Computed values

intermetallic CoAgCu$_{4}$ (P4mm), neutral silver-on-cobalt antisite, supercell of 54 atoms
functional: r2SCAN
DOS within ~0.4 eV of E$_{F}$: 0.398 states/eV per atom
spin polarization ratio near the Fermi energy: -27.74 %
net magnetic moment of the simulation cell (spin only): 14.08 μB
maximum site-projected spin moment: 1.905 μB

cobalt hafnium silicide (Co$_{2}$HfSi$_{2}$) (I4/mmm), iron-for-cobalt substitution, 1 in every 10 substituted
functional: mBEEF
DOS within ~0.4 eV of E$_{F}$: 0.432 states/eV per atom

magnesium gold phosphide (MgAuP) (P3m1), (11$\bar{2}$0)-oriented surface, d$_{slab}$ = 4.1 Å
functional: r2SCAN
ionisation energy: 5.23 eV

intermetallic NbRh (Pmma)
functional: PBEsol
V/N: 15.3 Å3/atom
lab value: NbRh (P4/mmm): volume = 15.38 Å³/atom (diffraction)

intermetallic YRu$_{4}$Sn$_{6}$ (I$\bar{4}$2m), (0 0 1)-oriented surface, d$_{slab}$ = 14.7 Å
functional: HSE06
calculated bandgap energy: 0.00 eV

AlGa$_{2}$PAs$_{2}$ (C2), neutral gallium self-interstitial, 48-atom cell, μ$_{i}$ = μ$_{i}$(pure element)
functional: r2SCAN
remark: doubtful
energy of formation: 3.57 eV

intermetallic GaAl$_{5}$ (P$\bar{6}$m2), tin-for-gallium substitution, 1 in every 4 substituted
functional: r2SCAN
DOS within ~0.4 eV of E$_{F}$: 0.375 states/eV per atom

Ti2WMoS8 (Pmm2), neutral S vacancy (next to 2 Ti and 1 W), 24-atom cell, from the pure elements
functional: rVV10
energy of formation: 1.96 eV

Ge$_{2}$As$_{2}$Te$_{5}$ (P$\bar{3}$m1), zirconium-for-tellurium substitution (next to 3 As), 1 in every 20 substituted
functional: r2SCAN+rVV10
calculated energy of the lowest unoccupied state relative to the highest occupied state: 0.000 eV

potassium trichloride (KCl$_{3}$) (P$\bar{1}$), iodine-for-chlorine substitution (4-fold site), 1 in every 24 substituted
functional: PBEsol
substitutional energy: -0.35 eV

niobium titanium carbide (NbTi$_{2}$C$_{3}$) (P$\bar{3}$m1), (10$\bar{1}$0)-oriented surface, d$_{slab}$ = 10.7 Å
functional: LDA
DOS within ~0.2 eV of E$_{F}$: 0.310 states/eV per atom

rubidium scandium oxide (RbScO$_{2}$) (I$\bar{4}$2d)
functional: SCAN+rVV10
calculated bandgap energy: 4.02 eV

intermetallic Y$_{3}$Zn$_{2}$Ga, (110)-oriented film, approximately 8 Å thick, with Sn on the outermost Ga sites
functional: r2SCAN
vacuum work function: 3.84 eV

Cs3RbSc4S8 (R3m)
functional: r2SCAN+rVV10
calculated bandgap energy: 2.06 eV

Ag$_{5}$SF$_{4}$ (I4/m), (1 1 0)-oriented surface, d$_{slab}$ = 11.0 Å
functional: HSE06
remark: doubtful: it includes the strain energy of another functional's geometry
surface energy γ: 0.38 J/m^2

rubidium palladium selenide (Rb$_{2}$PdSe$_{2}$) (Immm)
functional: PBEsol
bulk modulus: 30 GPa

GaB$_{2}$P$_{3}$ (P3m1), neutral phosphorus vacancy (site 5 of 6), 48-atom cell, μ$_{i}$ = μ$_{i}$(pure element)
functional: SCAN+rVV10
remark: doubtful: it includes the strain energy of another functional's geometry
energy of formation: 3.57 eV

InAlO2 (R-3m), neutral O interstitial, 28-atom cell
functional: HSE12s
calculated widest band gap in the vicinity of the Fermi level: 1.428 eV
calculated energy of the lowest unoccupied state relative to the highest occupied state: 1.428 eV

intermetallic Ti$_{4}$Ni$_{2}$Al$_{5}$ (P2/m)
functional: HSEsol
DOS within ~0.4 eV of E$_{F}$: 0.422 states/eV per atom

intermetallic ScZnSn (Pnma), (0 0 1)-oriented surface, d$_{slab}$ = 12.3 Å
functional: HSE06
remark: doubtful: it includes the strain energy of another functional's geometry
surface energy γ: 0.96 J/m^2

Sr2Pd2Zn3 (C2/m), (110) surface, 11.4 Å film
functional: LDA
DOS within ~0.2 eV of E$_{F}$: 0.466 states/eV per atom

lanthanum iridium boride (LaIr$_{4}$B$_{4}$) (P4$_{2}$/n), neutral iridium vacancy, 36-atom cell, μ$_{i}$ = μ$_{i}$(pure element)
functional: PBEsol
energy of formation: 2.59 eV

MgHgTe2 (I-42d), (110) surface, 9.1 Å film
functional: HSE06
nearest-neighbor distance averaged over all atoms: 2.759 Å
separation of the film's two opposite outermost atomic planes: 7.428 Å
smallest interatomic separation: 2.736 Å

MnRh3Ga2 (P-3m1), (11-20) surface, 6.3 Å film
functional: HSEsol
magnetic moment: 0.84 μB/atom